DFT results

Formula, Space group, Case, expt., Functional, Remark, Result
Hf2Ta3O10, C2/m, -, -, DFT (PBEsol), -, N(E) within ~0.4 eV of EF 0.469 states/eV per atom
Al4As3P, "P-43m, No. 215", -, -, DFT (LDA), -, formation enthalpy -0.53 eV per atom
GeInSbSe4, "R3m, No. 160", -, -, vdW-DF-C09, -, mean atomic volume 24.8 Å³ per atom
ZrN, "P63/mmc, No. 194", uniaxial [0001] strain of -1%, -, SevenNet-0 (machine-learned potential), -, lowest q = 0 optical phonon frequency ν_opt (minus sign if imaginary) 83.08 1/cm
Ca3H2I4, "I4/mmm, No. 139", P = 1.5 GPa, -, r²SCAN+rVV10, -, calculated Eg (direct) 2.864 eV
normal spinel Mg2TiO4, Fd-3m, -, "Mg2TiO4 (alloy, Fd-3m): highest zone-centre phonon 728 cm⁻¹ (Raman spectroscopy)", DFT (PBEsol), without LO-TO splitting, highest optical phonon frequency at Γ 768 1/cm
ScInAsI, "P-6m2, No. 187", P = 3 GPa, -, rev-vdW-DF2, -, change in cell volume -12.25 %
AlVO3, "R32, No. 155", uniaxial [11-20] strain of +2%, -, revPBE, -, N(E) within ~0.2 eV of EF 0.496 states/eV per atom; spin polarization around the Fermi energy 100 %; highest spin magnetic moment among all atomic sites 1.822 μB
Sr2ZrTiO6, P4mm, -, -, DFT (r2SCAN), doubtful: it includes the strain energy of another functional's geometry, ΔE (vs. P4/mmm phase) -1.04 meV/atom
ZrTa2C2Si, P-3m1, -, -, DFT (PBE), -, N(E) within ~0.2 eV of EF 0.593 states/eV per atom
Na3AgO2, "R-3m, No. 166", -, -, MACE-MPA-0+D3(BJ) (machine-learned potential), -, c11 51.33 GPa; c12 40.08 GPa; c13 24.05 GPa; c33 30.83 GPa; c44 -2.46 GPa
wurtzite GaSb, P63mc, -, -, DFT (LDA), -, mean atomic volume 27.6 Å³ per atom
NiPtSi2, "Pmn21, No. 31", -, -, DFT (PBE), -, a-axis length 3.521 Å; b 5.402 Å; lattice parameter c 5.837 Å; mass per unit volume 9.271 g/cm3; mean nearest-neighbour (NN) spacing 2.367 Å; smallest first-neighbour distance of platinum 2.362 Å
MnCdSSe, "P3m1, No. 156", ↑↓↑↓ spin stacking of (10-11) planes, -, hybrid DFT (HSE06), -, highest spin magnetic moment among all atomic sites 4.286 μB
Ge3Si, "P-3m1, No. 164", uniaxial [0001] strain of -0.8%, -, DFT (PBE), -, mean atomic volume 22.8 Å³ per atom
AsGaSe2Te, "Cm, No. 8", -, -, optB88-vdW, -, mean atomic volume 25.8 Å³ per atom